compound, symmetry, system, method, remark, result, observed
Lu2Ru3Pt, "R-3m, No. 166", -, HSE06, -, lowest zone-center optical phonon frequency (negative if imaginary) 80.41 cm^-1, -
CdSnAsSb, "I2_12_12_1, No. 24", -, PET-OMAD-S (machine-learned potential), -, "lowest zone-center optical phonon frequency (negative if imaginary) 40.59 cm^-1; κl,avg (300 K) 4.088 W/mK; mean phonon thermal conductivity κph at 300 K, excluding phonon-isotope scattering 4.128 W/mK", -
RhAs2, "P2_1/c, No. 14", -, PBEsol, -, "lowest zone-center optical phonon frequency (negative if imaginary) 99.07 cm^-1; κl,avg (300 K) 28.61 W/mK; mean phonon thermal conductivity κph at 300 K, excluding phonon-isotope scattering 28.61 W/mK", -
Bi3SbSe2Te4, "R3m, No. 160", -0.75% uniaxial deformation along [1-100], r²SCAN+D3(BJ), -, lowest zone-center optical phonon frequency (negative if imaginary) 15.92 cm^-1, -
CdZnTe2, "Pmm2, No. 25", -1% (001) biaxial strain, bond-order (force field), -, lowest zone-center optical phonon frequency (negative if imaginary) 35.04 cm^-1, -
TiSnPtS6, "R3, No. 146", under 2 GPa pressure, rVV10, -, lowest zone-center optical phonon frequency (negative if imaginary) -33.33 cm^-1, -
SrHgF4, P4/mmm, -, BLYP, -, lowest zone-center optical phonon frequency (negative if imaginary) 94.40 cm^-1, -
3R-InSe, -, under 4 GPa pressure, r²SCAN+D3(BJ), -, "lowest zone-center optical phonon frequency (negative if imaginary) 43.23 cm^-1; κl,avg (300 K) 7.707 W/mK; basal-plane (⊥ c) lattice thermal conductivity at T = 300 K 9.185 W/mK; κL along the c axis at 300 K 4.752 W/mK; mean phonon thermal conductivity κph at 300 K, excluding phonon-isotope scattering 7.850 W/mK", "InSe (R3m) at ambient pressure: thermal conductivity = 0.76 W/(m K) (along c, 295 K, time-domain thermoreflectance); InSe (γ, R3m) at ambient pressure: thermal conductivity = 8.5 W/(m K) (in the basal plane), thermal conductivity = 0.76 W/(m K) (along c)"
Cs2PbCl2At2, "I4/mmm, No. 139", -1% uniaxial deformation along [110], PBEsol, -, lowest zone-center optical phonon frequency (negative if imaginary) 19.28 cm^-1; average high-frequency dielectric constant 4.147; mean long-wavelength refractive index 2.036, -
VAu, "P4/nmm, No. 129", -, PBEsol, -, lowest zone-center optical phonon frequency (negative if imaginary) 98.63 cm^-1, -
MgHgS2, "R-3m, No. 166", +1% (0001) biaxial strain, PBEsol, -, lowest zone-center optical phonon frequency (negative if imaginary) 83.12 cm^-1; average high-frequency dielectric constant 5.939; mean long-wavelength refractive index 2.437; optical anisotropy Δn (ne − no) 0.892, -
L21 ScCo2Sn, -, +3% (001) biaxial strain, HSE06, doubtful, lowest zone-center optical phonon frequency (negative if imaginary) 139.2 cm^-1, -